Q: What does r2SCAN meta-GGA give for fluorite-type Al2Pt (space group No. 225)?
A: The ΔHf is -1.0 eV atom⁻¹.
Measurements on it find a formation enthalpy of -252 kJ/mol (quoted from the de Boer and Pretorius compilations).

Task: estimate the HSE06 hybrid DFT result for AuCs2CuSeTe (space group No. 8) (superlattice, 1/1 stacking).
Answer: ΔHf -0.8 eV atom⁻¹

Task: estimate the HSE06 hybrid DFT result for intermetallic TaTiRu2 (space group No. 51) (superlattice, 1/1 stacking) (remark: doubtful: it includes the strain energy of another functional's geometry).
Answer: ΔHf -0.4 eV atom⁻¹

Task: estimate the DFT (PBEsol) result for ordered AgAl0.5Ga0.5S2 (space group No. 156) (superlattice, 2/2 stacking).
Answer: ΔHf -0.6 eV atom⁻¹

Task: estimate the OFR2 result for intermetallic Cr3Cu (space group No. 223) (remark: doubtful: it includes the strain energy of another functional's geometry).
Answer: ΔHf 0.3 eV atom⁻¹

Task: estimate the LAK result for ordered Hf0.25Ti0.25Zr0.5S0.5Se1.5 (space group No. 6) (superlattice, 1/1 stacking) (remark: doubtful: it includes the strain energy of another functional's geometry).
Answer: ΔHf -1.5 eV atom⁻¹

Task: estimate the PET-OMat-S (machine-learned potential) result for the scandium indium telluride ScInTe2 (space group No. 160).
Answer: ΔHf -0.9 eV atom⁻¹

Task: estimate the HSE06 hybrid DFT result for intermetallic CuIrAl10 (space group No. 47) (superlattice, 1/1 stacking) (remark: doubtful: it includes the strain energy of another functional's geometry).
Answer: ΔHf -0.2 eV atom⁻¹

Q: What does mBEEF give for intermetallic HfTi6In (space group No. 187) (remark: doubtful: it includes the strain energy of another functional's geometry)?
A: The ΔHf is 0.0 eV atom⁻¹.

Q: What does vdW-DF-cx give for intermetallic PuGa2 (space group No. 191) (remark: doubtful: it includes the strain energy of another functional's geometry)?
A: The ΔHf is -0.5 eV atom⁻¹.
As measured, it has a formation enthalpy of -189.9 kJ/mol, or -0.6562 eV/atom (solution calorimetry).

Task: estimate the WC result for intermetallic Pt2AgGa (space group No. 123) (remark: doubtful: it includes the strain energy of another functional's geometry).
Answer: ΔHf -0.4 eV atom⁻¹

Task: estimate the AM05 result for SrRhNiBiSb (space group P4/nmm) (1 + 1 superlattice) (remark: doubtful: it includes the strain energy of another functional's geometry).
Answer: ΔHf -0.5 eV atom⁻¹

Q: What does r2SCAN-L give for FrZnAs (space group P-6m2)?
A: The ΔHf is -0.5 eV atom⁻¹.

Task: estimate the PET-OMat-S (machine-learned potential) result for Mg4RhNiAuAg (space group P3m1) (3 + 3 superlattice).
Answer: ΔHf -0.4 eV atom⁻¹

Task: estimate the MACE-MPA-0 (machine-learned potential) result for As2Ga3In3Sb4 (space group No. 21) (superlattice, 2/2 stacking).
Answer: ΔHf 0.0 eV atom⁻¹

Task: estimate the r2SCAN meta-GGA result for Bi2Cl2O4PbSn (space group No. 38).
Answer: ΔHf -1.4 eV atom⁻¹

Task: estimate the MACE-MPA-0 (machine-learned potential) result for the lanthanum yttrium gold oxide LaYAu2O4 (space group No. 164) (superlattice, 1/1 stacking).
Answer: ΔHf -2.3 eV atom⁻¹

Q: What does DFT (PBEsol) give for the neodymium platinum silicide NdPt2Si2 (space group No. 139)?
A: The ΔHf is -1.0 eV atom⁻¹.

Q: What does rev-vdW-DF2 give for ordered GeS0.5Te0.5 (space group No. 6)?
A: The ΔHf is -0.2 eV atom⁻¹.

Task: estimate the r2SCAN meta-GGA result for intermetallic AgRhCo (space group No. 25) (remark: doubtful: it includes the strain energy of another functional's geometry).
Answer: ΔHf 0.2 eV atom⁻¹

Task: estimate the MS2 result for the bismuth tantalum oxide BiTaO4 (space group No. 13) (remark: doubtful: it includes the strain energy of another functional's geometry).
Answer: ΔHf -2.2 eV atom⁻¹

Task: estimate the rVV10 result for the niobium molybdenum boride NbMoB4 (space group No. 191) (superlattice, 2/2 stacking) (remark: doubtful: it includes the strain energy of another functional's geometry).
Answer: ΔHf -0.4 eV atom⁻¹

Task: estimate the DFT-LDA result for Y10CP (space group R-3m) (1 + 1 superlattice) (remark: doubtful: it includes the strain energy of another functional's geometry).
Answer: ΔHf -0.3 eV atom⁻¹

Task: estimate the PET-OMat-S (machine-learned potential) result for ordered Si0.5Ge0.5S2 (space group No. 7) (superlattice, 2/2 stacking).
Answer: ΔHf -0.5 eV atom⁻¹